Compound	Space group	Case	Functional	Remark	Result	experiment
ordered SnS0.5Se0.5	P4/mmm, tetragonal	-	GGA-PBEsol	-	formation enthalpy -0.44 eV atom⁻¹	-
Ba3B2N4	P2_12_12_1, orthorhombic	+1.6% (001) biaxial strain	GGA-PBEsol	doubtful	electron effective mass m* 2.47 mₑ	-
Ti3VSi8	C222, orthorhombic	-	DFT-LDA	-	electronic DOS in a window of about ±0.4 eV centered on the Fermi energy 0.309 states/eV per atom	-
marcasite-type RuTe2	Pnnm, orthorhombic	-	GGA-PBEsol	-	V/N 22.5 Å3/atom	volume 22.66 Å³/atom (diffraction)
ordered Ga1.5Al0.5O3	R3, rhombohedral	-	GGA-PBE	-	formation enthalpy -2.11 eV atom⁻¹	-
Ti2W2IrCu3	I4mm, tetragonal	-	MACE-MPA-0 (machine-learned potential)	-	formation enthalpy -0.05 eV atom⁻¹	-
AlCu	P4/nmm, tetragonal	-	rSCAN	doubtful: it includes the strain energy of another functional's geometry	formation enthalpy -0.14 eV atom⁻¹	AlCu (C2/m): formation enthalpy -0.212 eV/atom (298 K)
RuO4	C2/c	+0.75% biaxial strain in the (100) plane	DFT-LDA	-	strain energy Es 0.225 meV atom⁻¹; mean in-plane stress (negative in compression) 0.386 GPa	-
PdPtF6	R-3, rhombohedral	-	PET-OMat-S (machine-learned potential)	-	G_Hill 18.18 GPa; VRH Young's modulus 46.35 GPa; elastic tensor component C11 51.65 GPa; elastic tensor component C12 12.22 GPa; elastic tensor component C13 32.96 GPa; elastic tensor component C33 69.91 GPa	-
Pt3LiPd	P21/m	-	GGA-PBEsol	-	electronic DOS in a window of about ±0.4 eV centered on the Fermi energy 0.853 states/eV per atom; total energy with respect to the P2/m-ordered phase 22.20 meV atom⁻¹	-
ordered Zr0.5Ti0.5O2	I-4m2, tetragonal	+2% (001) biaxial strain	GGA-PBE	-	strain energy Es 7.746 meV atom⁻¹; mean in-plane stress (negative in compression) 4.899 GPa	-
GaAl2N3	P3m1	P3m1 order with 33% unlike pairs	GGA-PBEsol	-	calculated direct gap Eg,dir 3.086 eV	GaAl2N3 (alloy, P63mc): band gap 4.87 eV (film, optical transmittance and reflectance)